Calculations on CsCl-type platinum manganese with DFT (PBE) yield a magnetization M of 0.0 μ_B/atom.

Calculations on magnesium zirconium chromium oxide (Mg5ZrCr4O15) in Pmm2 with PBE+U yield a magnetization M of 0.0 μ_B/atom.

With r2SCAN meta-GGA, we obtain for Ge1 Mn1 Sc2 Te5 in P3m1 a magnetization M of 0.6 μ_B/atom.

With DFT (PBEsol), we obtain for cesium thallium nickel fluoride (Cs2TlNiF6) in Fm-3m (under 15 GPa) a magnetization M of 0.1 μ_B/atom.

With PBE+U, we obtain for thallium manganese oxide (Tl2Mn3O7) in P-1 a magnetization M of 0.8 μ_B/atom.

With DFT (PBE), we obtain for corundum-type vanadium trioxide in R-3c (+1.5% [0001] uniaxial strain) (remark: doubtful: the run may have ended in a false, metastable or unconverged electronic or spin state) a magnetization M of 0.5 μ_B/atom.

Calculations on magnesium nickel oxide (MgNiO2) in C2/m with WC+U yield a magnetization M of 0.5 μ_B/atom.

With LDA (VWN), we obtain for MnSe in Fm-3m (on the lattice of MnS) a magnetization M of 2.0 μ_B/atom.

Calculations on MgVHg6 in P-6m2 with r2SCAN meta-GGA yield a magnetization M of 0.4 μ_B/atom.

Calculations on cubic Mn3Ga in Fm-3m with DFT (PBEsol) (remark: not the ground state) yield a magnetization M of 0.7 μ_B/atom. Experiment gives Mn3Ga (cubic D0_3, Fm-3m) a saturation moment per atom of 0.133 μB (film, 300 K, on V-buffered MgO, possible atomic disorder).

Calculations on intermetallic Mn3Fe3Ni2 in P4mm with DFT (PBEsol) (remark: doubtful) yield a magnetization M of 0.7 μ_B/atom.

With DFT (PBE), we obtain for palladium cobalt ruthenium germanide (PdCo2RuGe2) in P-6m2 a magnetization M of 0.3 μ_B/atom.

With AM05, we obtain for intermetallic Ni2AuAg in P2/m a magnetization M of 0.2 μ_B/atom.

Calculations on intermetallic Co4Cu in Cm (-2% [100] uniaxial strain) with DFT (PBEsol) yield a magnetization M of 1.2 μ_B/atom.

Calculations on Sr2RuBiO6 in P4/mmm with r2SCAN meta-GGA yield a magnetization M of 0.3 μ_B/atom.

Calculations on titanium niobium chromium nitride (TiNbCrN3) in P-3m1 (P-3m1 ordering, 33% unlike pairs) with DFT (PBEsol) yield a magnetization M of 0.3 μ_B/atom.

Calculations on magnesium copper oxide (Mg3Cu5O8) in Pm with DFT (PBE) yield a magnetization M of 0.1 μ_B/atom.

With r2SCAN meta-GGA, we obtain for cesium manganese titanium fluoride (CsMnTiF7) in Cmcm a magnetization M of 0.5 μ_B/atom.

Calculations on silver chromium disulfide in R3m with r2SCAN meta-GGA yield a magnetization M of 0.8 μ_B/atom.

With DFT-LDA, we obtain for iron hafnium titanium oxide (Fe2HfTiO6) in R3 (under 4.5 GPa) a magnetization M of 0.0 μ_B/atom.

Calculations on chromium vanadium molybdenum oxide (CrVMoO7) in P-1 with PBE+U yield a magnetization M of 0.3 μ_B/atom.

Calculations on MnFeNi6 in P4/mmm with DFT (PBE) yield a magnetization M of 1.2 μ_B/atom.

With DFT (PBEsol), we obtain for fct CoPt (under 3 GPa) a magnetization M of 1.1 μ_B/atom. In experiments on CoPt (P4/mmm) at ambient pressure, the net moment is 1.2 μB/atom.

With DFT (PBEsol), we obtain for Ti3VO8 in C222 (-2% uniaxial strain along [100]) a magnetization M of 0.1 μ_B/atom.

With MS2, we obtain for Co1 Hg1 O1 Se1 in P3m1 (remark: not the ground state) a magnetization M of 0.6 μ_B/atom.

Calculations on tetramanganese nitride in Pm-3m with vdW-DF-C09 yield a magnetization M of 0.3 μ_B/atom. In experiments on Mn4N (Pm-3m), the saturation moment per atom is 0.192 μB (0 K).

Calculations on rhenium tungsten sulfide (ReWS4) in P-6m2 (with the lattice vectors of TaWS4) with r²SCAN+rVV10 yield a magnetization M of 0.1 μ_B/atom.

With HSEsol, we obtain for a sheet of cupric fluoride (strained -1.2% along both in-plane axes) a magnetization M of 0.3 μ_B/atom.

With r²SCAN+rVV10, we obtain for eskolaite (chromic oxide) ((10-10) in-plane biaxial strain of +1%) a magnetization M of 0.0 μ_B/atom.

Calculations on intermetallic Pt5Ni3 in Cmm2 ((100) in-plane biaxial strain of +2%, no out-of-plane cell relaxation) with DFT (PBE) yield a magnetization M of 0.5 μ_B/atom.

With PW91, we obtain for a sheet of Se1 Te1 V1 a magnetization M of 0.3 μ_B/atom.

With r2SCAN meta-GGA, we obtain for calcite-type vanadium(III) borate in R-3c (AFM stacking of FM (0001) layers) a magnetization M of 0.0 μ_B/atom. In experiments on VBO3 (R-3c), the saturation moment per atom is 0.362 μB (single crystal, static magnetisation).